Simulation summary

Formula	Space group	System	Functional	Remark	Result	lab value
MnNa2S2	Ibam	-	HSE06	not the ground state	largest spin moment on one atom 4.438 μB	-
Li2Mn2Na12O9	P-3	-	r2SCAN	-	largest spin moment on one atom 4.380 μB	-
Au2GaMn	Fm-3m	-	r2SCAN	-	largest spin moment on one atom 4.142 μB; shear modulus (Hill average) 11.59 GPa; Young's modulus (Hill average) 33.69 GPa; Poisson's ratio (Hill average) 0.453	-
PdF2-type F2Ni	Pa-3	UUDD spin arrangement	PBEsol+SOC	-	largest spin moment on one atom 1.608 μB; largest orbital moment on one atom, in size 0.166 μB; energy relative to the parallel start -47.16 meV per Ni atom	F2Ni (rutile with small orthorhombic distortion below TN, P42/mnm): ordered moment 1.96 μB (single crystal, for Ni, 10 K, high-energy nonresonant magnetic x-ray diffraction)
CdCoF5	Immm	-	r2SCAN	-	largest spin moment on one atom 3.264 μB	-
C2CuK2O6	Fdd2	at a pressure of 9 GPa	PBEsol	-	largest spin moment on one atom 0.588 μB	-
Cl3CsMn	Pm-3m	(001) in-plane biaxial strain of -1.5%	HLE17	-	largest spin moment on one atom 4.568 μB	-
BiCu2F8Sr	P-1	-	r2SCAN	-	largest spin moment on one atom 0.432 μB	-
Mg6MnO8	Fm-3m	-0.5% strain applied along the [001] axis	PBEsol	-	largest spin moment on one atom 2.747 μB; magnetocrystalline anisotropy (positive for an easy axis) 0.000 meV/atom; magnetocrystalline anisotropy per volume (positive for an easy axis) -0.001 MJ/m³; energy relative to the unstrained cell 0.209 meV/atom; uniaxial stress, positive in tension -1.203 GPa	-
S2TbTl	R-3m	-	PBEsol	-	largest spin moment on one atom 5.767 μB	-
CsCrSO6	P312	-	LDA	-	largest spin moment on one atom 0.988 μB	-
H6KMnNa	F-43m	-	WC	-	largest spin moment on one atom 2.962 μB; magnetocrystalline anisotropy (positive for an easy axis) 0.000 meV/atom; magnetocrystalline anisotropy per volume (positive for an easy axis) 0.000 MJ/m³; orbital moment of the most magnetic element 0.008 μB	-
BiFeNa2O4	P2/m	-	CAM-B3LYP	-	largest spin moment on one atom 4.173 μB	-
PbCoS2	P4/nmm	spins alternating (110) planes	GAM	doubtful	largest spin moment on one atom 1.205 μB	-
Lu4Sc2CoO12	P1	-	HSE06	-	largest spin moment on one atom 2.030 μB	-
F3FeH6O3	R3m	-	HSE06	not the ground state	largest spin moment on one atom 4.349 μB	-
Lu2NiO4	Fmmm	-	PBEsol+U	-	largest spin moment on one atom 1.677 μB	-
C6FeK2MnN6	Fm-3m	-	r2SCAN	-	largest spin moment on one atom 4.368 μB	-
ClHNiO	Cm	moments aligned ↑↑↓	r2SCAN	-	largest spin moment on one atom 1.593 μB; energy relative to the parallel start 2.627 meV per Ni atom	-
CdMnO5Sr2	Immm	-	PBEsol	not the ground state	largest spin moment on one atom 2.585 μB	-
BaS3V	Pm-3m	-	r2SCAN	doubtful	largest spin moment on one atom 1.213 μB	-
NpO5S	-	two-dimensional crystal, biaxial in-plane strain ε = +2.4%	PBEsol	-	largest spin moment on one atom 0.769 μB; energy relative to the unstrained cell 4.756 meV/atom; mean in-plane stress, positive in tension 1.077 N/m	-
PbNiC2O6	R-3m	at 5 GPa	M05-2X	-	largest spin moment on one atom 1.810 μB	-
FeLaO3	R-3c	magnetic moments in a 90° spiral	r2SCAN	-	largest spin moment on one atom 3.866 μB	FeLaO3 (Pnma): ordered moment 4.6 μB (for Fe)